Simulation summary

Li2Ni3O6 (space group P-1) by r2SCAN+U => volume 9 Å³ per atom
K2Sr5O6 (potassium strontium oxide) (space group R-3m, no. 166) by r2SCAN+rVV10 => calculated minimum direct band gap 0.96 eV
sodium barium orthovanadate (NaBaVO4) (space group P3m1, no. 156) by r2SCAN+U => mass density 4.26 g/cm³, energy relative to the most stable decomposition products 21 meV atom⁻¹
CuFeF6 (copper iron fluoride) (space group P-31c, no. 163) by r2SCAN+U => largest atomic magnetic moment 4.01 μ_B, saturation magnetization 0.39 T, magnetic energy difference ΔE = E_other − E_FM (lowest-energy other order) -184 meV per magnetic atom
dimanganese silicate (Mn2SiO4) (space group Pmn21, no. 31) by r2SCAN => calculated band-gap energy 2.4 eV
Rb2AgTaS4 (rubidium silver tantalum sulfide) (space group Fddd, no. 70) by HSE06 => volume 31 Å³ per atom; vs experiment: volume 29.64 Å³/atom (diffraction)
cobalt(IV) oxide (CoO2) (space group I-42d, no. 122) by r2SCAN+U => volume 19 Å³ per atom; vs experiment: CoO2 (Cm): volume 10.12 Å³/atom (diffraction)
HgTiTe2 (space group P-3m1) by r2SCAN => volume 31 Å³ per atom